Simulation summary

compound & space group & functional & remark & result & lab value \\
\hline
Mn2IrPd intermetallic & P4/mmm & DFT-PBE & - & maximum magnetic moment on an individual atom 3.33 μB; magnetisation μ0M 0.00 T; absolute DOS spin polarization at EF 0.0 %; E(lowest non-FM order) − E(FM) -326 meV per magnetic atom & - \\
Fe2O(PO4) & I41md & DFT (r2SCAN) & - & maximum magnetic moment on an individual atom 3.71 μB; magnetisation μ0M 0.00 T; E(lowest non-FM order) − E(FM) -85.1 meV per magnetic atom & Fe2O(PO4) (Pnma): ordered moment = 4.22 μB (for Fe, the larger of two iron sites, at 12.1 K) \\
cesium manganese telluride Cs3Mn4Te6 & F222 & DFT-PBE & - & maximum magnetic moment on an individual atom 4.00 μB; magnetisation μ0M 0.22 T; absolute DOS spin polarization at EF 100 %; E(lowest non-FM order) − E(FM) -200 meV per magnetic atom & - \\
Cr2AsO6 & P42/mnm & DFT (r2SCAN) & - & maximum magnetic moment on an individual atom 2.10 μB; magnetisation μ0M 0.69 T; absolute DOS spin polarization at EF 100 %; E(lowest non-FM order) − E(FM) 18 meV per magnetic atom & - \\
magnesium nickel oxide MgNiO2 & P4/mmm & r²SCAN+rVV10 & - & maximum magnetic moment on an individual atom 1.56 μB; magnetisation μ0M 0.00 T; E(lowest non-FM order) − E(FM) -201 meV per magnetic atom & - \\
lanthanum thorium iron antimonide LaTh2FeSb6 & C222 & DFT (r2SCAN) & - & maximum magnetic moment on an individual atom 2.73 μB; magnetisation μ0M 0.00 T; absolute DOS spin polarization at EF 0.0 %; E(lowest non-FM order) − E(FM) -117.5 meV per magnetic atom & - \\
neptunium arsenide NpAs & Fm-3m & DFT-PBE & - & maximum magnetic moment on an individual atom 3.50 μB; magnetisation μ0M 0.91 T; absolute DOS spin polarization at EF 95 %; E(lowest non-FM order) − E(FM) 47 meV per magnetic atom & ordered moment = 2.5 μB (for Np, 4.2 K) \\
iron titanium oxide Fe2TiO5 & Cc & r²SCAN+U & - & maximum magnetic moment on an individual atom 3.97 μB; magnetisation μ0M 0.00 T; E(lowest non-FM order) − E(FM) -143 meV per magnetic atom & - \\
TiFeBe4 intermetallic & P-6m2 & DFT (r2SCAN) & - & maximum magnetic moment on an individual atom 1.99 μB; magnetisation μ0M 0.00 T; absolute DOS spin polarization at EF 0.0 %; E(lowest non-FM order) − E(FM) -91 meV per magnetic atom & - \\
lithium manganese oxide LiMn3O6 & Cm & r²SCAN+U & - & maximum magnetic moment on an individual atom 3.29 μB; magnetisation μ0M 1.21 T; E(lowest non-FM order) − E(FM) 2 meV per magnetic atom & - \\
cobalt oxide Co3O5 & P-1 & PBE+U & - & maximum magnetic moment on an individual atom 0.29 μB; magnetisation μ0M 0.00 T; E(lowest non-FM order) − E(FM) -37 meV per magnetic atom & - \\
Ni9O10 & P-1 & r²SCAN+U & - & maximum magnetic moment on an individual atom 1.67 μB; absolute DOS spin polarization at EF 100 %; E(lowest non-FM order) − E(FM) -44 meV per magnetic atom & - \\
yttrium copper oxide Y2CuO4 & Cmce & DFT (r2SCAN) & - & maximum magnetic moment on an individual atom 0.50 μB; magnetisation μ0M 0.00 T & - \\
uranium zirconium nitride U4ZrN5 & I4/m & DFT (r2SCAN) & the magnetic order is undecided & maximum magnetic moment on an individual atom 1.41 μB; magnetisation μ0M 0.00 T; absolute DOS spin polarization at EF 0.0 %; E(lowest non-FM order) − E(FM) -2 meV per magnetic atom & - \\
CoMn2S2Br2 & P-4m2 & r²SCAN+rVV10 & - & maximum magnetic moment on an individual atom 4.14 μB; magnetisation μ0M 0.00 T; E(lowest non-FM order) − E(FM) -170.8 meV per magnetic atom & - \\
zinc manganese platinum oxide ZnMnPt2O6 & Cmmm & DFT (r2SCAN) & the magnetic order is undecided & maximum magnetic moment on an individual atom 2.82 μB; magnetisation μ0M 0.32 T; absolute DOS spin polarization at EF 77 %; E(lowest non-FM order) − E(FM) 2.4 meV per magnetic atom & - \\
cesium titanium chloride CsTiCl3 & P-6m2 & DFT-PBE & - & maximum magnetic moment on an individual atom 0.70 μB; magnetisation μ0M 0.00 T; E(lowest non-FM order) − E(FM) -3 meV per magnetic atom & - \\
cobalt iron vanadium oxide CoFe3V2O10 & C2 & r²SCAN+U & - & maximum magnetic moment on an individual atom 3.96 μB; magnetisation μ0M 0.00 T; E(lowest non-FM order) − E(FM) -75 meV per magnetic atom & - \\
lutetium manganese selenide Lu2MnSe4 & Fd-3m & DFT (r2SCAN) & - & maximum magnetic moment on an individual atom 4.35 μB; magnetisation μ0M 0.00 T; E(lowest non-FM order) − E(FM) -5 meV per magnetic atom & - \\
rubidium iron fluoride Rb7Fe2F11 & I4/mmm & r²SCAN+U & - & maximum magnetic moment on an individual atom 3.45 μB; magnetisation μ0M 0.00 T; E(lowest non-FM order) − E(FM) -28 meV per magnetic atom & - \\
potassium iron fluoride K2FeF5 & Pnma & r²SCAN+U & - & maximum magnetic moment on an individual atom 4.02 μB; magnetisation μ0M 0.00 T; E(lowest non-FM order) − E(FM) -36 meV per magnetic atom & K2FeF5 (Pna21): ordered moment = 3 μB (for Fe, neutron diffraction) \\
LiNiO2 & P2/c & DFT (r2SCAN) & - & maximum magnetic moment on an individual atom 1.61 μB; magnetisation μ0M 0.00 T; E(lowest non-FM order) − E(FM) -7 meV per magnetic atom & - \\
MgFe(OH)4 & P-3m1 & r²SCAN+rVV10 & - & maximum magnetic moment on an individual atom 3.44 μB; magnetisation μ0M 0.00 T & - \\
Na7Fe3O4S4 & P-4 & DFT (r2SCAN) & - & maximum magnetic moment on an individual atom 3.57 μB; magnetisation μ0M 0.00 T; E(lowest non-FM order) − E(FM) -228 meV per magnetic atom & - \\
barium iron oxide Ba2Fe3O7 & R3m & r²SCAN+U & - & maximum magnetic moment on an individual atom 3.67 μB; magnetisation μ0M 0.00 T; E(lowest non-FM order) − E(FM) -320 meV per magnetic atom & - \\
barium manganese silicide BaMn2Si2 & I4/mmm & DFT (r2SCAN) & - & maximum magnetic moment on an individual atom 3.83 μB; magnetisation μ0M 0.00 T; absolute DOS spin polarization at EF 0.0 %; E(lowest non-FM order) − E(FM) -155 meV per magnetic atom & - \\
rubidium cobalt oxide Rb2Co2O5 & R-3m & r²SCAN+U & - & maximum magnetic moment on an individual atom 2.75 μB; magnetisation μ0M 0.00 T; E(lowest non-FM order) − E(FM) -464 meV per magnetic atom & - \\
ArFeF4 & P21/c & r²SCAN+U & - & maximum magnetic moment on an individual atom 3.19 μB; magnetisation μ0M 0.00 T; E(lowest non-FM order) − E(FM) -16.9 meV per magnetic atom & - \\
Be2AlCrO5 & Cc & DFT-PBE & - & maximum magnetic moment on an individual atom 2.38 μB; magnetisation μ0M 0.45 T; E(lowest non-FM order) − E(FM) 1 meV per magnetic atom & - \\
lithium vanadium fluoride Li2V5F12 & R-3 & r²SCAN+rVV10 & the magnetic order is undecided & maximum magnetic moment on an individual atom 2.22 μB; E(lowest non-FM order) − E(FM) -174 meV per magnetic atom & - \\
Ta4FeP & I422 & DFT (r2SCAN) & - & maximum magnetic moment on an individual atom 1.65 μB; magnetisation μ0M 0.00 T; absolute DOS spin polarization at EF 0.0 %; E(lowest non-FM order) − E(FM) -62 meV per magnetic atom & - \\
cesium sodium manganese arsenide CsNaMn2As2 & P4/nmm & DFT (r2SCAN) & - & maximum magnetic moment on an individual atom 4.03 μB; magnetisation μ0M 0.00 T; E(lowest non-FM order) − E(FM) -396 meV per magnetic atom & - \\